Calculated properties

monoclinic ordered Hf0.5Zr0.5H2 in C2/m by GGA-PBE -> a 5.583 Å, unit-cell edge length b 3.513 Å, c 5.598 Å, density ρ 8.472 g/cc, average nearest-neighbor distance ⟨dNN⟩ 2.052 Å, β angle of the conventional unit cell 102.2 °
rhombohedral LiAgTa2O6 (lithium silver tantalum oxide) in R3, neutral V_O (4-fold site), 40-site supercell, all Δμ = 0 relative to the elemental phases by MACE-MPA-0+D3(BJ) (machine-learned potential) -> E_form 5.13 eV
tetragonal In3PAs2(100) surface in I-4m2, 8.5 Å thick by GGA-PBEsol -> E_vac − E_VBM 4.99 eV
In3GaTe4 in I-42m, (100) surface, 12.3 Å film by r²SCAN -> calculated band gap 0.20 eV
orthorhombic TiMoSe4 (titanium molybdenum selenide) in Pmma, 2D slab, 4-layer by PBE+D2 -> DOS near EF (about ±0.2 eV) 0.563 states/eV per atom
monoclinic ordered Ge0.4Si0.6(001) surface in C2/m, H-passivated thin film, t = 16.1 Å by DFT-LDA -> calculated band gap 0.79 eV
YFeNi3Pt in P-6m2 by GGA-PBEsol -> density ρ 9.968 g/cc, average nearest-neighbor distance ⟨dNN⟩ 2.504 Å, a 4.952 Å, c 4.047 Å, average distance from Ni to its 6 nearest neighbors 2.453 Å, average distance from Pt to its 6 nearest neighbors 2.502 Å
RuO2 in P42/mnm, Cl substituting for O, 1 in 16 by GGA-PBE -> DOS near EF (about ±0.4 eV) 0.617 states/eV per atom
θ-TaN in P-6m2, (11-20) surface, 4.4 Å film by GGA-PBE -> average nearest-neighbor distance ⟨dNN⟩ 2.118 Å, distance between the top and bottom atomic planes of the slab 2.785 Å, separation of the closest pair of atoms 2.072 Å
BaClBr in P4/nmm, (100) surface, 9.9 Å film by SCAN -> EA 1.73 eV
MgZn2 in Cmcm by PET-OMat-S (machine-learned potential) -> volume 17.0 A^3/atom; vs expt.: MgZn2 (P63/mmc): volume 16.23 Å³/atom (diffraction)
tetragonal intermetallic SrZn2Ag(110) surface in P4/mmm, 7.3 Å thick by PBE+D3 -> calculated band gap 0.00 eV
rock-salt InN(110) surface in Fm-3m, 6.6 Å thick by GGA-PBEsol -> DOS near EF (about ±0.2 eV) 0.192 states/eV per atom
orthorhombic PtMo3Se8 (platinum molybdenum selenide) in Pmm2, neutral V_Se (site 1 of 4), 24-site supercell, all Δμ = 0 relative to the elemental phases by rVV10 -> E_form 1.27 eV
BN in P-6m2, sheet, 1 layer by HSE06@PBE -> calculated direct gap Eg,dir 6.145 eV; vs expt.: BN (hexagonal (layered), P63/mmc): smallest direct gap 6.42 eV (film, 300 K, photocurrent excitation spectroscopy)
Cr2AgTe4 in I41/amd, Li substituting for Ag, 1 in 4 by GGA-PBEsol -> a 7.963 Å, c 11.28 Å, mean dopant–neighbour distance over the 4 closest atoms 2.649 Å, ΔV_atom/V_atom -0.329 %
orthorhombic Mg6SbPAs2 in Fmm2 by PET-OMat-S (machine-learned potential) -> E_f -0.51 eV per atom
Co3NiSi8 in Cmmm, Au substituting for Co (site 2 of 2), 1 in 6 by vdW-DF (remark: doubtful: it includes the strain energy of another functional's geometry) -> substitutional energy 2.47 eV
monoclinic GeSi2O6 in C2, Sb_Ge, sublattice concentration 1/4 by GGA-PBEsol -> total magnetization of the cell 1 Bohr magnetons, maximum atom-resolved spin moment 0.179 Bohr magnetons
monoclinic Sc3InGa2N6 (scandium indium gallium nitride) in C2/m by GGA-PBE -> E_f -0.80 eV per atom
MgZnSe2 in R3m, (11-20) surface, 8.2 Å film by GGA-PBEsol -> surface energy per unit area 0.43 J/m2
orthorhombic VWSi4 (vanadium tungsten silicide) in Cmmm by PET-OMat-S (machine-learned potential) -> volume 13.3 A^3/atom
cubic CeOs4P12 (cerium osmium phosphide) in Im-3, As_P, sublattice concentration 1/24 by DFT-LDA -> substitutional energy 0.60 eV
tetragonal HfWZr4Ti2N8 in I4/mmm by PET-OMat-S (machine-learned potential) -> VRH shear modulus G 132.1 GPa, VRH Young's modulus 338.9 GPa, highest Γ-point phonon frequency of the simulation cell 575.9 cm^-1, ΔE_mix vs. P4/mmm HfZr2TiN4 and P4/mmm WZr2TiN4 -21.33 meV per atom, VRH Poisson's ratio 0.283, speed of sound (longitudinal, polycrystalline) 7.117 km s⁻¹